formula	space group	case	functional	remark	result	measured
Se2S7	P1	-	LDA	-	conduction-band effective mass 0.88 m0	-
ZrHf2Se4S2	-	isolated sheet	r²SCAN	doubtful: the cell and its end members may not have kept one structure	enthalpy of mixing from the two-dimensional end members Hf2ZrSe6 and Hf2ZrS6 of the same structure type -0.285 meV/atom	-
indium monotelluride (InTe)	-	(110) thin film, ≈13 Å thick, In → Hg substitution at the outermost In sites	GGA-PBEsol	-	average nearest-neighbor distance 2.982 Å; distance between the outermost atomic planes 10.95 Å; substituent–host NN distance in the slab 3.079 Å	-
TiTaC2	P4/mmm	-	GGA-PBE	-	average DOS within approximately ±0.4 eV of the Fermi level 0.274 states/eV per atom	-
manganese aluminum germanide (MnAlGe)	-	(100) thin film, ≈10 Å thick, Mn → Na substitution at the outermost Mn sites	r²SCAN	-	average DOS within approximately ±0.2 eV of the Fermi level 0.414 states/eV per atom; spin polarization P close to the Fermi level -5.83 %; largest on-site spin moment 3.053 Bohr magnetons	-
alpha-tin selenide	-	isolated sheet, layer number N = 1	rev-vdW-DF2	-	ionisation energy 4.48 eV	SnSe (orthorhombic (GeS-type, Pnma)): ionisation energy 4.92 eV ((100) face, XPS secondary cut-off)
rhombohedral LaCeH4	R-3m	Sr_Ce defect, 25% Sr doping	GGA-PBEsol	-	a-axis length 3.911 Å; lattice constant c 19.16 Å; doped-site bond distance d_avg, averaged over the 8 nearest neighbours 2.482 Å; relative change in volume per atom 2.473 %	-
rutile molybdenum dioxide	P42/mnm	-	LAK	-	average DOS within approximately ±0.4 eV of the Fermi level 0.227 states/eV per atom; spin polarization P close to the Fermi level 99.97 %; largest on-site spin moment 1.918 Bohr magnetons	-
orthorhombic MnOF	Pnma	isolated sheet, layer number N = 1	rev-vdW-DF2	-	enthalpy of formation -2.01 eV atom⁻¹	-
ilmenite lithium niobate(0001) surface	-	14.2 Å thick	CHGNet 0.3.0+D3(BJ) (machine-learned potential)	-	surface energy 0.49 J m⁻²	-
monoclinic GeSn2S3Se3	Cm	isolated sheet, N = 2 layers	LDA	doubtful	EA 5.61 eV	-
orthorhombic Ba2OI2	Ibam	-	HSEsol	-	computed widest band gap in the vicinity of the Fermi level 3.817 eV; computed energy of the lowest unoccupied state relative to the highest occupied state 3.817 eV	-
trigonal Hf5S9Se	P3m1	neutral Se_S defect (site 9 of 9), 45 atoms per supercell	rev-vdW-DF2	-	computed widest band gap in the vicinity of the Fermi level 0.513 eV; computed energy of the lowest unoccupied state relative to the highest occupied state 0.513 eV	-
HfZrTi6O16	Pmmm	-	TPSS	doubtful: the cell and its end members may not have kept one structure	alloy formation enthalpy from the Immm parent compounds HfTi3O8 and ZrTi3O8 0.130 meV/atom	-
2H-gallium phosphide	-	-	PET-MAD-S 1.6 (machine-learned potential)	-	enthalpy of formation -0.51 eV atom⁻¹	GaP (zincblende, F-43m): formation enthalpy -102.5 kJ/mol (300 K)
trigonal Sn3Mg4SiN8	P3m1	-	r²SCAN	-	alloy formation enthalpy from the P3m1 parent compounds MgSiN2 and MgSnN2 -5.606 meV/atom	-
Te	-	(0001) film, about 8 Å thick	GGA-PBEsol	-	work function 4.91 eV	-
orthorhombic Ga2InN3	Cmc21	-	PET-OMAD-S+D3(BJ) (machine-learned potential)	-	enthalpy of formation -0.47 eV atom⁻¹	-
PtIn2	Fm-3m	(110) surface, 4.5 Å film	GGA-PBEsol	-	average DOS within approximately ±0.2 eV of the Fermi level 0.489 states/eV per atom	-
trigonal Al6P2NAs3	P31m	-	GFN1-xTB (tight binding)	-	bulk modulus B 71 GPa	-
In2TeSe	R3m	sheet, 1 layer	LDA (VWN)	-	harmonic mean of the directional hole effective masses 0.212 m0	-
orthorhombic titanium dioxide (TiO2)	Pnma	(010) facet, 3.8 Å thick	GGA-PBE	-	surface energy 0.30 J m⁻²	TiO2 (rutile, P42/mnm): mean surface energy 2.2 J/m² (anhydrous surface)
rhombohedral InBiSnTe4	R3m	-	r²SCAN	doubtful: the gap is so narrow that the bands may be crossed or inverted	computed E_g^dir 0.655 eV	-
NbMo2	P-3m1	(10-10) surface, 5.3 Å film	GGA-PBE	doubtful: it includes the strain energy of another functional's geometry	surface energy 2.52 J m⁻²	-
tetragonal Hg3CdSe4	P-42m	Ga_Hg defect (site 2 of 2), -0.5% biaxial strain in the (001) plane, 1/12 doping	PET-OMAD-S (machine-learned potential)	-	substitution energy E_sub -0.81 eV	-
trigonal Cd3MgSe2Te2(11-20) surface	P3m1	4.5 Å thick	GGA-PBE	-	average nearest-neighbor distance 2.644 Å; height difference between the highest and lowest nuclei in the film 3.037 Å; minimum nearest-neighbour distance 2.522 Å	-
orthorhombic CdCs2ClF3	Immm	-	GGA-PBE	-	enthalpy of formation -2.24 eV atom⁻¹	-
trigonal TiHf2C3	P-3m1	-	PET-OMAD-S (machine-learned potential)	-	Hill shear modulus 167.8 GPa; Hill Young's modulus E_H 404.9 GPa; C11 449.4 GPa; C12 118.6 GPa; C13 126.8 GPa; C33 424.9 GPa	-
Ag2CoSn	P4/nmm	(100) surface, 4.1 Å film	GGA-PBEsol	-	average DOS within approximately ±0.2 eV of the Fermi level 1.107 states/eV per atom	-
α-tin monoxide	-	isolated sheet, N = 3 layers	PBE+D3(BJ)	-	ionisation energy 4.29 eV	SnO (P4/nmm): ionisation energy 4.65 eV (film, p-type, measured in air, photoelectron spectroscopy in air)
monoclinic zirconium titanate (ZrTiO4)	C2/m	(110) facet, 10.9 Å thick	GGA-PBEsol	-	ionisation energy 7.25 eV	-
monoclinic PtIrSi2	P21/m	Sb_Si defect (6-fold site), site fraction 1/16	r²SCAN	-	average DOS within approximately ±0.4 eV of the Fermi level 0.155 states/eV per atom	-